First-principles data

| crystal | space group | functional | cell volume per atom [Å³/atom] | lab value |
|---|---|---|---|---|
| Pd<sub>7</sub>GaTe<sub>2</sub> | I4/mmm | r²SCAN | 18 | - |
| Ir<sub>2</sub>AgZn<sub>3</sub> | Cmmm | r²SCAN | 14 | - |
| Li<sub>3</sub>CrPu<sub>2</sub>S<sub>6</sub> | C2/m | r²SCAN | 20 | - |
| LaGaSn<sub>2</sub> | P4/mmm | r²SCAN | 26 | - |
| La4Sb3N2 | C2/m | r2SCAN+rVV10 | 29 | - |
| MgZr<sub>2</sub>Zn<sub>2</sub> | Cmmm | r²SCAN | 19 | - |
| K<sub>3</sub>Ag<sub>2</sub>MnCl<sub>9</sub> | P-3m1 | r2SCAN+U+rVV10 | 25 | - |
| HfNiPdAl | P-3m1 | r²SCAN | 16 | - |
| Rb<sub>2</sub>AgCaCl<sub>5</sub> | Cmc2<sub>1</sub> | r2SCAN+rVV10 | 28 | - |
| SrIn3Ga2 | Immm | r²SCAN | 25 | - |
| ScAuGe | P-6m2 | r²SCAN | 19 | ScAuGe (P63mc): volume 18.34 Å³/atom (diffraction) |
| C<sub>5</sub>H<sub>7</sub>N<sub>3</sub>O<sub>2</sub> | P2<sub>1</sub>/c | r2SCAN+rVV10 | 9 | volume 10.00 Å³/atom (290 K, diffraction) |
| WNiPt<sub>14</sub> | P4/mmm | r²SCAN | 15 | - |
| CrMn2SnN | P4/mmm | r²SCAN | 14 | - |
| CaEuAu<sub>2</sub>Bi<sub>2</sub> | P3m1 | r2SCAN+rVV10 | 26 | - |
| AcMnTeO<sub>6</sub> | Cc | r2SCAN+U | 14 | - |
| Rb3GaCl6 | Cmc21 | r2SCAN+rVV10 | 32 | - |
| C<sub>14</sub>H<sub>20</sub>N<sub>2</sub>O<sub>2</sub> | P2<sub>1</sub> | r2SCAN+rVV10 | 8 | - |
| CaMg<sub>2</sub>Au<sub>2</sub>Zn<sub>2</sub> | R-3m | r²SCAN | 20 | - |
| C14H8I2N4 | P21/c | r2SCAN+rVV10 | 13 | - |
| Be<sub>2</sub>Br<sub>3</sub>Cl | Cm | r2SCAN+rVV10 | 25 | - |
| Cs2PbMgI6 | Fm-3m | r2SCAN+rVV10 | 44 | - |
| Heusler UNi<sub>2</sub>Sn | - | r²SCAN | 17 | volume 17.05 Å³/atom (diffraction) |
| NaEuAs<sub>2</sub>O<sub>7</sub> | C2 | r²SCAN | 15 | - |